BiTeCl [P63mc]; DFT-LDA; computed E$_g$ (direct) 1.081 eV [measured: band gap 0.7 eV (polar hexagonal layered, optical spectroscopy)]
H2CdO2 [P-3m1], +1% biaxial strain in the (0001) plane; HSE06@PBE; computed E$_g$ (direct) 3.700 eV
ordered Mg$_{0.5}$Zn$_{0.5}$O [P$\bar{4}$m2, tetragonal], +2% biaxial strain in the (001) plane, other dimensions held; HSE06@PBE; computed E$_g$ (direct) 3.445 eV [measured: Mg0.5Zn0.5O (alloy, P63mc): band gap 4.5 eV (film)]
TiSe2O6 [P21/c], +3% biaxial strain in the (100) plane; r2SCAN+D3(BJ)-ATM; computed E$_g$ (direct) 3.032 eV
Mg2CaHgO4 [R3m], at 10 GPa; HSE; computed E$_g$ (direct) 2.955 eV
ordered PbHf$_{0.5}$Zr$_{0.5}$O$_3$ [P4/mmm, tetragonal], at 8 GPa; GGA-PBEsol; computed E$_g$ (direct) 2.380 eV
HfOS [P213], +0.75% biaxial strain in the (001) plane; PBE0@PBE; computed E$_g$ (direct) 5.574 eV
CuP$_2$ [P2$_1$/c, monoclinic], +1% biaxial strain in the (010) plane; HSE; computed E$_g$ (direct) 1.595 eV
PbSiS4 [P-4m2]; r2SCAN+rVV10; computed E$_g$ (direct) 1.069 eV
Ta$_2$O$_5$ [Cmmm, orthorhombic], +1.5% uniaxial strain along [100]; HSE06@PBE; computed E$_g$ (direct) 4.464 eV [measured: unstrained Ta2O5 (Amm2): band gap 4.0 eV (powder, diffuse reflectance)]
ordered Mg$_{0.25}$Zn$_{0.75}$S$_{0.5}$Se$_{0.5}$ [P3m1, trigonal]; PBE+D3; computed E$_g$ (direct) 1.722 eV
MgScTe2I [I-4m2]; GW (G0W0@PBE); computed E$_g$ (direct) 2.014 eV